Q: What does PBEsol on HSE06 bands+SOC give for chalcopyrite GaAlP2 (-1.5% (001) biaxial strain)?
A: The directionally averaged electron mobility at 300 K is 401.9 cm²/Vs, the mean electron mobility in the plane of strain at 300 K is 329.4 cm²/Vs, the electron mobility μ⊥ (perpendicular to the strained plane, T = 300 K) is 547.0 cm²/Vs, the μh (300 K, directional average) is 235.1 cm²/Vs, the in-plane averaged hole mobility μh (strained plane, T = 300 K) is 244.3 cm²/Vs and the hole drift mobility perpendicular to the plane of strain (T = 300 K) is 216.7 cm²/Vs.

Q: What does PBEsol on HSE06 bands+SOC give for Zn3SSe2 in I-4m2, no. 119 (+1.6% (001) biaxial strain)?
A: The directionally averaged electron mobility at 300 K is 580.8 cm²/Vs, the mean electron mobility in the plane of strain at 300 K is 584.3 cm²/Vs, the electron mobility μ⊥ (perpendicular to the strained plane, T = 300 K) is 573.8 cm²/Vs, the μh (300 K, directional average) is 58.22 cm²/Vs, the in-plane averaged hole mobility μh (strained plane, T = 300 K) is 56.50 cm²/Vs and the hole drift mobility perpendicular to the plane of strain (T = 300 K) is 61.65 cm²/Vs.

Q: What does PBEsol on HSE06 bands+SOC give for half-Heusler LiZnN?
A: The directionally averaged electron mobility at 300 K is 837.6 cm²/Vs and the μh (300 K, directional average) is 63.54 cm²/Vs.

Task: estimate the PBEsol on HSE06 bands+SOC result for RbAgTe in P-6m2, no. 187.
Answer: directionally averaged electron mobility at 300 K 466.5 cm²/Vs, μe in the basal plane at 300 K 609.7 cm²/Vs, electron mobility (∥ c, 300 K) 180.1 cm²/Vs, μh (300 K, directional average) 90.91 cm²/Vs, in-plane (ab) hole mobility at 300 K 130.2 cm²/Vs and hole drift mobility μp (∥ c, T = 300 K) 12.29 cm²/Vs

Q: What does PBEsol on HSE06 bands+SOC give for RbSnSb in R3m, no. 160?
A: The directionally averaged electron mobility at 300 K is 2617 cm²/Vs, the μe in the basal plane at 300 K is 3171 cm²/Vs, the electron mobility (∥ c, 300 K) is 1510 cm²/Vs, the μh (300 K, directional average) is 332.4 cm²/Vs, the in-plane (ab) hole mobility at 300 K is 208.3 cm²/Vs and the hole drift mobility μp (∥ c, T = 300 K) is 580.8 cm²/Vs.

Task: estimate the PBEsol on HSE06 bands+SOC result for YGaN2 in P-4m2 (-0.5% uniaxial strain along [100]) (remark: doubtful).
Answer: directionally averaged electron mobility at 300 K 618.2 cm²/Vs, electron mobility μe in the loading direction at T = 300 K 586.3 cm²/Vs and average electron mobility perpendicular to the stress at 300 K 634.2 cm²/Vs

Q: What does PBEsol on HSE06 bands+SOC give for CdGeN2 in I-42d, no. 122?
A: The directionally averaged electron mobility at 300 K is 856.2 cm²/Vs, the μe in the basal plane at 300 K is 879.3 cm²/Vs, the electron mobility (∥ c, 300 K) is 810.1 cm²/Vs, the mean electron mobility in the plane of strain at 300 K is 879.3 cm²/Vs, the electron mobility μ⊥ (perpendicular to the strained plane, T = 300 K) is 810.1 cm²/Vs and the μh (300 K, directional average) is 27.61 cm²/Vs.

Q: What does PBEsol on HSE06 bands+SOC give for BSe in P-3m1, no. 164?
A: The directionally averaged electron mobility at 300 K is 430.9 cm²/Vs, the μe in the basal plane at 300 K is 466.2 cm²/Vs and the electron mobility (∥ c, 300 K) is 360.4 cm²/Vs.

Q: What does PBEsol on HSE06 bands+SOC give for GaB2N2P in I-4m2, no. 119 (-0.5% (110) biaxial strain)?
A: The directionally averaged electron mobility at 300 K is 227.1 cm²/Vs, the mean electron mobility in the plane of strain at 300 K is 177.3 cm²/Vs, the electron mobility μ⊥ (perpendicular to the strained plane, T = 300 K) is 326.8 cm²/Vs, the μh (300 K, directional average) is 202.1 cm²/Vs, the in-plane averaged hole mobility μh (strained plane, T = 300 K) is 184.1 cm²/Vs and the hole drift mobility perpendicular to the plane of strain (T = 300 K) is 238.1 cm²/Vs.

Q: What does PBEsol on HSE06 bands+SOC give for YSc2InN4 in I-4m2, no. 119 (-1.6% (001) biaxial strain)?
A: The directionally averaged electron mobility at 300 K is 291.3 cm²/Vs, the mean electron mobility in the plane of strain at 300 K is 404.1 cm²/Vs, the electron mobility μ⊥ (perpendicular to the strained plane, T = 300 K) is 65.52 cm²/Vs, the μh (300 K, directional average) is 128.8 cm²/Vs, the in-plane averaged hole mobility μh (strained plane, T = 300 K) is 192.2 cm²/Vs and the hole drift mobility perpendicular to the plane of strain (T = 300 K) is 2.070 cm²/Vs.

Q: What does PBEsol on HSE06 bands+SOC give for InAl2P3 in I-4m2, no. 119?
A: The directionally averaged electron mobility at 300 K is 386.8 cm²/Vs, the μe in the basal plane at 300 K is 332.5 cm²/Vs, the electron mobility (∥ c, 300 K) is 495.3 cm²/Vs, the mean electron mobility in the plane of strain at 300 K is 332.5 cm²/Vs, the electron mobility μ⊥ (perpendicular to the strained plane, T = 300 K) is 495.3 cm²/Vs and the μh (300 K, directional average) is 174.2 cm²/Vs.

Task: estimate the PBEsol on HSE06 bands+SOC result for AlB3N4 in P-4m2 (+1.2% biaxial strain in the (001) plane).
Answer: directionally averaged electron mobility at 300 K 538.5 cm²/Vs, mean electron mobility in the plane of strain at 300 K 610.1 cm²/Vs and electron mobility μ⊥ (perpendicular to the strained plane, T = 300 K) 395.2 cm²/Vs

Q: What does PBEsol on HSE06 bands+SOC give for BeZnTe2 in P3m1, no. 156?
A: The directionally averaged electron mobility at 300 K is 102.8 cm²/Vs, the μe in the basal plane at 300 K is 106.2 cm²/Vs, the electron mobility (∥ c, 300 K) is 96.00 cm²/Vs, the μh (300 K, directional average) is 294.2 cm²/Vs, the in-plane (ab) hole mobility at 300 K is 369.0 cm²/Vs and the hole drift mobility μp (∥ c, T = 300 K) is 144.7 cm²/Vs.

Task: estimate the PBEsol on HSE06 bands+SOC result for MgCdS2 in P3m1, no. 156.
Answer: directionally averaged electron mobility at 300 K 261.3 cm²/Vs, μe in the basal plane at 300 K 272.3 cm²/Vs, electron mobility (∥ c, 300 K) 239.3 cm²/Vs, electron mobility μe in the loading direction at T = 300 K 272.3 cm²/Vs, average electron mobility perpendicular to the stress at 300 K 255.8 cm²/Vs and μh (300 K, directional average) 17.13 cm²/Vs

In experiments on SnS2 (P-3m1), the electron mobility is 51.5 cm²/(V s) (295 K, Hall mobility, highest value in a review's table) and the electron mobility is 50 cm²/(V s) (single crystal).
Q: What does PBEsol on HSE06 bands+SOC give for SnS2 in I-42d?
A: The directionally averaged electron mobility at 300 K is 86.40 cm²/Vs, the μe in the basal plane at 300 K is 89.20 cm²/Vs and the electron mobility (∥ c, 300 K) is 80.79 cm²/Vs.

In experiments on unstrained ZnO (zincite, P63mc), the electron mobility is 200 cm²/(V s) (lattice mobility).
Task: estimate the PBEsol on HSE06 bands+SOC result for rock-salt ZnO (-0.75% uniaxial strain parallel to [001]).
Answer: directionally averaged electron mobility at 300 K 396.2 cm²/Vs, electron mobility μe in the loading direction at T = 300 K 397.2 cm²/Vs and average electron mobility perpendicular to the stress at 300 K 395.7 cm²/Vs

Experimentally, SiC (4H, P63mc) has an electron mobility of 400 cm²/(V s) (1e+18 carriers per cm³, approximate value), an electron mobility of 1000 cm²/(V s) (in the basal plane), an electron mobility of 1000 cm²/(V s) (along c, 298 K, light doping, 1e14 cm-3), a hole mobility of 120 cm²/(V s) (in the basal plane, 298 K) and a hole mobility of 115 cm²/(V s) (along c, 298 K, light doping, 1e14 cm-3). Experimentally, SiC (phase not stated) has a hole mobility of 40 cm²/(V s) (single crystal, 300 K).
Task: estimate the PBEsol on HSE06 bands+SOC result for SiC in P-6m2, no. 187.
Answer: directionally averaged electron mobility at 300 K 221.4 cm²/Vs, μe in the basal plane at 300 K 290.0 cm²/Vs, electron mobility (∥ c, 300 K) 84.25 cm²/Vs, μh (300 K, directional average) 58.17 cm²/Vs, in-plane (ab) hole mobility at 300 K 74.34 cm²/Vs and hole drift mobility μp (∥ c, T = 300 K) 25.83 cm²/Vs

Q: What does PBEsol on HSE06 bands+SOC give for AlBP2 in P-4m2, no. 115?
A: The directionally averaged electron mobility at 300 K is 277.9 cm²/Vs, the μe in the basal plane at 300 K is 242.8 cm²/Vs, the electron mobility (∥ c, 300 K) is 348.3 cm²/Vs, the electron mobility μe in the loading direction at T = 300 K is 242.8 cm²/Vs, the average electron mobility perpendicular to the stress at 300 K is 295.5 cm²/Vs and the in-plane (ab) hole mobility at 300 K is 473.2 cm²/Vs.

Q: What does PBEsol on HSE06 bands+SOC give for MgZnO2 in P-6m2, no. 187?
A: The directionally averaged electron mobility at 300 K is 226.0 cm²/Vs, the μe in the basal plane at 300 K is 237.3 cm²/Vs and the electron mobility (∥ c, 300 K) is 203.3 cm²/Vs.

Task: estimate the PBEsol on HSE06 bands+SOC result for NaSnAs in R3m, no. 160.
Answer: directionally averaged electron mobility at 300 K 178.1 cm²/Vs, μe in the basal plane at 300 K 208.3 cm²/Vs, electron mobility (∥ c, 300 K) 117.6 cm²/Vs, μh (300 K, directional average) 49.12 cm²/Vs, in-plane (ab) hole mobility at 300 K 7.989 cm²/Vs and hole drift mobility μp (∥ c, T = 300 K) 131.4 cm²/Vs

Q: What does PBEsol on HSE06 bands+SOC give for Ga3P2As in P3m1, no. 156 (+1.5% (0001) biaxial strain)?
A: The directionally averaged electron mobility at 300 K is 816.7 cm²/Vs, the mean electron mobility in the plane of strain at 300 K is 1168 cm²/Vs, the electron mobility μ⊥ (perpendicular to the strained plane, T = 300 K) is 113.5 cm²/Vs, the μh (300 K, directional average) is 287.7 cm²/Vs, the in-plane averaged hole mobility μh (strained plane, T = 300 K) is 304.8 cm²/Vs and the hole drift mobility perpendicular to the plane of strain (T = 300 K) is 253.3 cm²/Vs.

Q: What does PBEsol on HSE06 bands+SOC give for Sc2InAlN4 in Pm, no. 6?
A: The directionally averaged electron mobility at 300 K is 386.7 cm²/Vs, the mean electron mobility in the plane of strain at 300 K is 336.5 cm²/Vs, the electron mobility μ⊥ (perpendicular to the strained plane, T = 300 K) is 487.1 cm²/Vs, the μh (300 K, directional average) is 16.51 cm²/Vs, the in-plane averaged hole mobility μh (strained plane, T = 300 K) is 22.35 cm²/Vs and the hole drift mobility perpendicular to the plane of strain (T = 300 K) is 4.832 cm²/Vs.

Experiment gives Al0.75Ga0.25N (alloy, P63mc) an electron mobility of 26 cm²/(V s) (film, 5.6e+18 carriers per cm³, n-type, Si-doped).
Task: estimate the PBEsol on HSE06 bands+SOC result for GaAl3N4 in P-43m, no. 215 (-0.75% (111) biaxial strain).
Answer: directionally averaged electron mobility at 300 K 471.2 cm²/Vs, mean electron mobility in the plane of strain at 300 K 462.5 cm²/Vs, electron mobility μ⊥ (perpendicular to the strained plane, T = 300 K) 488.6 cm²/Vs and in-plane averaged hole mobility μh (strained plane, T = 300 K) 46.73 cm²/Vs

Q: What does PBEsol on HSE06 bands+SOC give for MgCdZnS3 in P3m1, no. 156 (-3.6% (0001) biaxial strain)?
A: The directionally averaged electron mobility at 300 K is 317.6 cm²/Vs, the mean electron mobility in the plane of strain at 300 K is 293.5 cm²/Vs, the electron mobility μ⊥ (perpendicular to the strained plane, T = 300 K) is 365.8 cm²/Vs, the μh (300 K, directional average) is 16.33 cm²/Vs, the in-plane averaged hole mobility μh (strained plane, T = 300 K) is 24.05 cm²/Vs and the hole drift mobility perpendicular to the plane of strain (T = 300 K) is 0.886 cm²/Vs.

Q: What does PBEsol on HSE06 bands+SOC give for MgGeSe2 in P-3m1, no. 164?
A: The directionally averaged electron mobility at 300 K is 265.2 cm²/Vs, the μe in the basal plane at 300 K is 311.6 cm²/Vs, the electron mobility (∥ c, 300 K) is 172.5 cm²/Vs, the μh (300 K, directional average) is 23.97 cm²/Vs, the in-plane (ab) hole mobility at 300 K is 18.84 cm²/Vs and the hole drift mobility μp (∥ c, T = 300 K) is 34.24 cm²/Vs.

Task: estimate the PBEsol on HSE06 bands+SOC result for RbAlSi in P-6m2.
Answer: directionally averaged electron mobility at 300 K 271.7 cm²/Vs, μe in the basal plane at 300 K 347.4 cm²/Vs, electron mobility (∥ c, 300 K) 120.5 cm²/Vs, μh (300 K, directional average) 55.04 cm²/Vs, in-plane (ab) hole mobility at 300 K 81.43 cm²/Vs and hole drift mobility μp (∥ c, T = 300 K) 2.250 cm²/Vs

Q: What does PBEsol on HSE06 bands+SOC give for MgZn2O3 in P3m1 (+4.5% biaxial strain in the (0001) plane)?
A: The directionally averaged electron mobility at 300 K is 274.6 cm²/Vs, the mean electron mobility in the plane of strain at 300 K is 289.4 cm²/Vs and the electron mobility μ⊥ (perpendicular to the strained plane, T = 300 K) is 244.9 cm²/Vs.

Q: What does PBEsol on HSE06 bands+SOC give for NaIrS2 in P-3m1, no. 164?
A: The directionally averaged electron mobility at 300 K is 146.4 cm²/Vs, the μe in the basal plane at 300 K is 174.5 cm²/Vs, the electron mobility (∥ c, 300 K) is 90.19 cm²/Vs, the μh (300 K, directional average) is 29.94 cm²/Vs, the in-plane (ab) hole mobility at 300 K is 34.95 cm²/Vs and the hole drift mobility μp (∥ c, T = 300 K) is 19.93 cm²/Vs.

Q: What does PBEsol on HSE06 bands+SOC give for InAlN2 in P3m1, no. 156 (-0.75% uniaxial strain parallel to [0001])?
A: The directionally averaged electron mobility at 300 K is 805.5 cm²/Vs, the electron mobility μe in the loading direction at T = 300 K is 723.3 cm²/Vs, the average electron mobility perpendicular to the stress at 300 K is 846.6 cm²/Vs, the μh (300 K, directional average) is 32.29 cm²/Vs, the μh along the stress axis at 300 K is 0.570 cm²/Vs and the average hole mobility perpendicular to the stress at 300 K is 48.15 cm²/Vs.

Q: What does PBEsol on HSE06 bands+SOC give for AlBN2 in Cm, no. 8 (+0.5% (100) biaxial strain)?
A: The directionally averaged electron mobility at 300 K is 165.7 cm²/Vs, the mean electron mobility in the plane of strain at 300 K is 176.1 cm²/Vs and the electron mobility μ⊥ (perpendicular to the strained plane, T = 300 K) is 144.8 cm²/Vs.

Task: estimate the PBEsol on HSE06 bands+SOC result for ScAuGe in F-43m (+0.8% uniaxial strain along [111]).
Answer: directionally averaged electron mobility at 300 K 189.7 cm²/Vs, electron mobility μe in the loading direction at T = 300 K 196.4 cm²/Vs, average electron mobility perpendicular to the stress at 300 K 186.3 cm²/Vs, μh (300 K, directional average) 989.8 cm²/Vs, μh along the stress axis at 300 K 598.9 cm²/Vs and average hole mobility perpendicular to the stress at 300 K 1185 cm²/Vs

Q: What does PBEsol on HSE06 bands+SOC give for GeSiC2 in P-4m2, no. 115 (+1% (001) biaxial strain) (remark: doubtful)?
A: The directionally averaged electron mobility at 300 K is 1333 cm²/Vs, the mean electron mobility in the plane of strain at 300 K is 1003 cm²/Vs, the μh (300 K, directional average) is 324.9 cm²/Vs, the in-plane averaged hole mobility μh (strained plane, T = 300 K) is 326.5 cm²/Vs and the hole drift mobility perpendicular to the plane of strain (T = 300 K) is 321.7 cm²/Vs.